Computed values

| compound | symmetry | theory | volume [Å³/atom] | experiment |
|---|---|---|---|---|
| NiIn₇V₈O₃₂ | C2/m | HSE | 13.3 | - |
| Y₃Te₂S | C2/m | r²SCAN+rVV10 | 26.2 | - |
| TiVSiC | P-3m1 | r²SCAN | 12.0 | - |
| Ir2Cu | P-3m1 | r²SCAN | 13.5 | - |
| LaTiSb3 | Pbcm | r²SCAN+rVV10 | 26.6 | - |
| NdTa2N4 | Pnma | r²SCAN | 12.2 | - |
| K₂P₃ | Fmmm | r²SCAN+rVV10 | 27.9 | - |
| rhombohedral BiAlO₃ | R3c | r²SCAN | 11.1 | - |
| KHg(OCN)₃ | Pnma | r²SCAN+rVV10 | 15.6 | volume = 16.33 Å³/atom (diffraction) |
| CdI2-type hafnium diselenide | - | vdW-DF3-opt2 | 24.6 | - |
| Li₃Ba₂MgSb₄ | P4̄m2 | r²SCAN+rVV10 | 26.7 | - |
| CsTmZnSe₃ | Cmcm | r²SCAN+rVV10 | 29.0 | volume = 29.27 Å³/atom (153 K, diffraction) |
| CaMg7Hg8O16 | C2/m | r²SCANh | 13.7 | - |
| barium zinc niobate | P3̄m1 | r²SCAN | 13.8 | - |
| Na2CdSnS4 | Pmn21 | HSE | 27.2 | - |
| MoOsBe | Ima2 | r²SCAN | 12.2 | - |